DFT results

With DFT (PBEsol), we obtain for Sr2GePtO6 (space group Fm-3m) a 589 nm reflectivity of 18.34 %, a refractive index n (λ = 589 nm) of 2.455, an absorption index k at 589 nm of 0.300, a refractive index n (λ = 193 nm) of 1.873 and an absorption index k at 193 nm of 0.671.
Calculations on Nb4CrMoB4 (space group P4/m) (lattice fixed to that of Nb4CrCuB4) with hybrid DFT (HSE06) yield a C33 of 563.9 GPa, a C44 of 246.6 GPa, a Poisson's ratio from the Hill-averaged bulk and shear moduli of 0.220, a longitudinal acoustic velocity (polycrystalline average) of 8.625 km/s, a S-wave velocity of the polycrystalline material of 5.165 km/s and an elastic Debye temperature θ_D of 757.8 K.
With mBEEF, we obtain for TiTa4Fe5 (space group P4/mmm) (remark: doubtful) a net magnetic moment μ of 0.41 Bohr magnetons per atom.
Calculations on MgPd4O8 (space group R-3m) ([11-20], [1-100] shear strain component = +1.2%) with HSE03+SOC (remark: doubtful) yield a calculated direct band gap of 0.889 eV.
Calculations on AuTlCl4 (space group C2/m) with SCAN yield a m_e* of 0.97 mₑ.
With DFT (LDA), we obtain for MgMnCl4 (space group P2/m) a max. atomic spin moment m_s of 4.411 μ_B.
Calculations on MoW3S3Se5 (space group P3m1) with r2SCAN+D3(BJ) yield a heat of formation of -0.76 eV per atom.
With BEEF-vdW, we obtain for Cd2CoC10N4O8H14Cl4 (space group P-1) a net magnetic moment μ of 0.07 Bohr magnetons per atom.
With PET-MAD-S 1.6 (machine-learned potential), we obtain for SrGeCl6 (space group R-3m) a cell volume per atom of 29.5 A^3/atom.
Calculations on L12 FePd3 with TM yield a cell volume per atom of 14.1 A^3/atom.
With PET-OMat-S (machine-learned potential), we obtain for Cu2CdSiS2Se2 (space group C2) (remark: without LO-TO splitting) a highest optical phonon frequency at Γ of 462 cm⁻¹.
Calculations on Hf3Ti3CoSb2 (space group P-62m) (lattice fixed to that of Hf3Zr3CoSb2) with hybrid DFT (HSE06) yield an electronic density of states near the Fermi level (within about 0.2 eV) of 0.566 states/eV per atom.
With HSE06+D3(BJ), we obtain for TaSn2SSe5 (space group P3m1) (-0.75% isotropic strain within the (0001) plane) a calculated band gap of 0.00 eV.
With rMS-RPBEl, we obtain for A15 trimolybdenum silicide (space group Pm-3n) (+3% isotropic strain within the (001) plane) a 589 nm reflectivity of 59.91 %, a refractive index n (λ = 589 nm) of 4.450, an absorption index k at 589 nm of 3.834, a refractive index n (λ = 193 nm) of 1.657 and an absorption index k at 193 nm of 2.817.
Calculations on Ni3CuAl2 (space group P3m1) (+2.4% isotropic strain within the (11-20) plane) with HISS yield a calculated band gap of 0.00 eV.
With r2SCAN+rVV10, we obtain for NaFeBi2O6 (space group R3) a max. atomic spin moment m_s of 4.080 μ_B.
With SevenNet-l3i5 (machine-learned potential), we obtain for Sc5RuPd4 (space group P4/mmm) a heat of formation of -0.89 eV per atom.
With DFT (r2SCAN), we obtain for NbWIrCu (space group Pmm2) a heat of formation of -0.11 eV per atom.
Calculations on K2LiAgBr2Cl2 (space group Pmm2) with hybrid DFT (HSE06) yield a photon energy at which the absorption coefficient reaches 10 μm⁻¹ of 5.317 eV, a 589 nm reflectivity of 7.722 %, a refractive index n (λ = 589 nm) of 1.770, an absorption index k at 589 nm of 0.000, a refractive index n (λ = 193 nm) of 2.105 and an absorption index k at 193 nm of 0.247.
Calculations on NaCl-type cadmium(II) telluride (-1.5% isotropic strain within the (110) plane) with AM05 yield a cell volume per atom of 26.9 A^3/atom. Measurements on unstrained CdTe (F-43m) find a volume of 34.01 Å³/atom (diffraction).
With DD-PBE0, we obtain for TlYbBr3 (space group Pm-3m) (lattice fixed to that of CsYbBr3) (remark: 4f levels left out) a calculated band gap of 5.25 eV.
With BEEF-vdW, we obtain for ZnLuAlTe4 (space group I-4) a reciprocal of the direction-averaged inverse hole effective mass of 1.641 mₑ.
Calculations on Pd2SbTe3 (space group P-3m1) with DFT (PBEsol) yield a lowest Γ-point phonon frequency excluding acoustic modes (imaginary reported as negative) of 74.45 cm⁻¹.
Calculations on TiNb7 (space group P4/mmm) with DFT (PBEsol) yield an electronic density of states near the Fermi level (within about 0.2 eV) of 1.619 states/eV per atom.